| compound | space group | case | method | remark | result | experiment |
|---|---|---|---|---|---|---|
| CuC2N3 | Pnma | at 8 GPa | r2SCAN | - | longest C–neighbour distance in the first coordination sphere 1.282 Å; relative volume change -22.69 % | - |
| ZrMo2O8 | P-3m1 | at 4.5 GPa | SCAN+rVV10 | - | cell volume per atom 12.6 Å³ per atom | ZrMo2O8 (C2/c) at ambient pressure: volume = 13.00 Å³/atom (diffraction) |
| Sc2AuIn | P4/mmm | - | PET-MAD-S 1.6 (machine-learned potential) | - | cell volume per atom 20.9 Å³ per atom | - |
| KRb2Pb2Cl8 | P-1 | - | r2SCAN | - | formation energy per atom -1.62 eV atom⁻¹ | - |
| Cu2ZnSnSe2Te2 | C2 | +0.75% uniaxial strain along [001] | r2SCAN | - | strain energy 0.182 meV per atom; σ (uniaxial, tension positive) 0.327 GPa | - |
| BaAl2Mn2O8 | P-3 | - | LDA+U | - | highest spin magnetic moment among all atomic sites 2.467 Bohr magnetons | - |
| SrCF | C2/m | -4.5% biaxial strain in the (001) plane | WC | - | me* 0.80 m_0 | - |
| YTaNi2Sn2 | R3m | - | LAK | - | me* 0.47 m_0 | - |
| stannite-type Cu2ZnGeSe4 | - | +2% biaxial strain in the (100) plane | SevenNet-0+D3(BJ) (machine-learned potential) | - | strain energy 2.468 meV per atom; mean in-plane normal stress in the tension-positive convention 0.920 GPa | - |
| CsCu2P | I41/amd | at 1 GPa | B3PW91 | - | calculated Eg^dir 2.410 eV | - |
| U2OsC2 | I4/mmm | +3.6% biaxial strain in the (001) plane, other dimensions held | PBEsol | without LO-TO splitting | highest optical phonon frequency at Γ 625 1/cm | - |
| TaPd3Rh5 | Imm2 | - | r2SCAN | - | DOS within ~0.2 eV of EF 1.008 states/eV per atom | - |
| LiAlSiGeO6 | P2 | - | PBEsol+D3 | - | calculated band gap Eg 4.38 eV | - |
| Hf2PdO | Cmcm | - | r2SCAN | - | formation energy per atom -1.56 eV atom⁻¹ | - |
| YCu2BiO2Se2 | Cmm2 | Cmm2 order | PBEsol | - | me* 0.49 m_0 | - |
| Pb2Hg2STe3 | P3m1 | on the lattice of Cd2Hg2STe3 | HSE06 | - | calculated band gap Eg 0.29 eV | - |
| Sr2RuFeO6 | C2/m | -1% uniaxial strain along [100] | HSE06 | - | cell length b 5.546 Å; c-axis lattice parameter 5.554 Å; D_calc 5.944 g/cc; mean NN distance 2.061 Å; shortest center-to-vertex distance in the O coordination polyhedron 1.929 Å; longest O–neighbour distance in the first coordination sphere 2.002 Å | - |
| Hf2CrSi2 | C2/m | - | PET-OMat-S (machine-learned potential) | - | Voigt–Reuss–Hill shear modulus 76.42 GPa; E_Hill 196.2 GPa; Poisson's ratio νH in the Hill approximation 0.284; longitudinal sound velocity vl (polycrystalline) 5.169 km/s; isotropic aggregate VS 2.839 km/s; θD from the mean sound velocity 371.6 K | - |
| SrFeN2 | Cmce | - | r2SCAN | - | DOS within ~0.4 eV of EF 0.611 states/eV per atom | - |
| ordered Cd0.8Zn0.2O | R3m | at 8 GPa | AK13 | - | onset energy of strong light absorption (abs. coeff. 10/μm) 2.637 eV; 589 nm reflectivity 12.05 %; refractive index at a wavelength of 589 nm 1.972; k at 589 nm 0.369; refractive index at a wavelength of 193 nm 1.806; k at 193 nm 0.487 | - |
| In5Ga2AlN8 | P3m1 | - | r2SCAN | - | cell volume per atom 13.9 Å³ per atom | - |
| MnCr6Ga6 | Immm | - | PBEsol | - | formation energy per atom 0.06 eV atom⁻¹ | - |
| MoAu5 | P2/m | -0.8% biaxial strain in the (001) plane | PBEsol | - | DOS within ~0.4 eV of EF 0.834 states/eV per atom; highest spin magnetic moment among all atomic sites 1.219 Bohr magnetons; strain energy 0.745 meV per atom; mean in-plane normal stress in the tension-positive convention -0.651 GPa | - |
| CsScMnI6 | P312 | +3% biaxial strain in the (0001) plane | r2SCAN | - | total magnetic moment per atom 0.56 μB/atom | - |